compound  symmetry  system  experimental value  method  remark  theoretical bandgap energy [eV]
SiGe3N4O2  P1, no. 1  -  -  DFT (PBEsol)  -  3.03
zirconium (Zr)  -  (0001)-oriented film, ca. 8 Å thick, outermost zirconium exchanged for tantalum  -  DFT (PBE)  -  0.00
molybdenum trioxide-II  -  ultrathin sheet, 3 ML  bulk MoO3 (orthorhombic layered, Pnma): band gap 3.0 eV  HSEsol  -  3.20
zinc silicon nitride (ZnSiN2)  P2_1/c, no. 14  -  -  HSE06@PBE  -  4.43
LiAgH3  R3c, no. 161  -  -  DFT (PBE)  -  0.00
IrRhPt2O8  Pmmm  -  -  DFT (r2SCAN)  -  0.00
SiGe  Pmm2, no. 25  -  Si0.5Ge0.5 (alloy, amorphous): optical gap 1.43 eV (film, hydrogenated a-Si,Ge:H, about 50 at.% Ge, magnetron sputtered, Tauc plot)  HSE06@PBE  -  1.09
IrCoSi4  P4/mmm, no. 123  (101) surface plane, 9.6 Å thin film  -  DFT (r2SCAN)  -  0.00
arsenic triiodide (AsI3)  R-3, no. 148  -  band gap 2.31 eV (90 K, indirect, optical absorption)  DFT-LDA  -  1.92
TiZrNTe2  R3m, no. 160  -  -  PBE+D3(BJ)  -  0.00
WMoSe4  Pmmn  sheet, 1 layer  Mo0.5W0.5Se2 (monolayer, P63/mmc): optical gap 1.65 eV (monolayer, 12 K, photoluminescence)  hybrid DFT (HSE06)  -  2.05
AgIn  Pm, no. 6  -  -  DFT-LDA  -  0.00
hexagonal cadmium sulfide  -  -  band gap 2.4 eV (295 K)  PBE0@PBE  -  2.68
niobium (Nb)  Im-3m, no. 229  (111) surface plane, 4.8 Å thin film  bulk Nb (Im-3m): band gap 0 eV (a metal, no gap)  DFT (PBEsol)  -  0.00
rhombohedral molybdenum disulfide  -  ultrathin sheet, 5 ML  -  DFT-LDA  -  0.71
zinc oxide (ZnO)  P4_2/mnm, no. 136  (100) surface plane, 8.3 Å thin film  bulk ZnO (wurtzite, P63mc): band gap 3.2 eV  HSE06@PBE  doubtful: differences from other cells or methods may come from unequal k-meshes, smearings or other settings  2.89